antifluorite disodium oxide (pressurized to 7.5 GPa) was studied in r2SCAN, where its volume equals 12.5 Å3/atom. In experiments on Na2O (Fm-3m) at ambient pressure, the volume is 14.25 Å³/atom (diffraction).